{"compound": "PbAg2GeS3Se", "space_group": "P21", "method": "PET-OMat-S (machine-learned potential)", "Hill shear modulus [GPa]": 10.13, "Young's modulus E in the Hill approximation [GPa]": 27.03, "polycrystalline Poisson's ratio ν (Hill average)": 0.334, "longitudinal acoustic velocity (polycrystalline average) [km/s]": 2.676, "transverse wave speed cT in a polycrystalline solid [km/s]": 1.337, "Debye temperature from elastic wave velocities [K]": 153.6}
{"compound": "barium tantalum oxide Ba₂TaO₄", "space_group": "I4/mmm, #139", "method": "HSE", "atomic volume [Å^3/atom]": 16}
{"compound": "Al₅Ga₃PAs₇", "space_group": "Pm, #6", "method": "MACE-MPA-0 (machine-learned potential)", "Debye temperature from elastic wave velocities [K]": 347.8}
{"compound": "intermetallic TiTaFeCo", "space_group": "F-43m, #216", "system": "-2% biaxial strain in the (001) plane", "method": "EAM (force field)", "atomic volume [Å^3/atom]": 14}
{"compound": "barium ruthenium iron oxide Ba₂RuFeO₆", "space_group": "I4/mmm, #139", "method": "SOGGA", "calculated bandgap [eV]": 0.0}
{"compound": "GeH3Cl", "space_group": "Cmc21", "method": "PET-OMat-S+D3(BJ) (machine-learned potential)", "atomic volume [Å^3/atom]": 16}
{"compound": "CaGeS₂O₈", "space_group": "R-3m, #166", "method": "HSE", "formation energy per atom [eV/atom]": -1.7}
{"compound": "Ne (neon)", "space_group": "Im-3m, #229", "system": "+1% biaxial strain in the (001) plane", "method": "rVV10", "remark": "doubtful: two programs disagree under rVV10", "hole effective mass (harmonic mean over directions) [mₑ]": 4.769}
{"compound": "SnO₂ (stannic oxide)", "space_group": "I4/m, #87", "system": "+3.38% shear strain between [100] and [001]", "method": "r²SCAN", "average nearest-neighbor distance [Å]": 2.054, "minimum distance from Sn to its nearest neighbors [Å]": 2.045, "distance from Sn to its farthest first-shell neighbor [Å]": 2.111}
{"compound": "C₁₈H₁₈Cl₂N₂O₂", "space_group": "P-1, #2", "system": "-2% biaxial strain in the (010) plane", "method": "rVV10", "atomic volume [Å^3/atom]": 10, "experiment": "unstrained C18H18Cl2N2O2 (P-1): volume 10.47 Å³/atom (295 K, diffraction)"}
{"compound": "intermetallic Nb₅CoZn₄", "space_group": "P4/mmm, #123", "method": "HSE", "remark": "doubtful", "magnetic moment [μB/atom]": 0.2}
{"compound": "L12 Pd₃Fe", "space_group": "Pm-3m, #221", "method": "PET-OMat-S (machine-learned potential)", "atomic volume [Å^3/atom]": 15}